Calculated properties

WRh$_{3}$ (P6$_{3}$/mmc) / r2SCAN / volume 14.0 Å³/atom; vs lab value: volume = 14.00 Å³/atom (diffraction)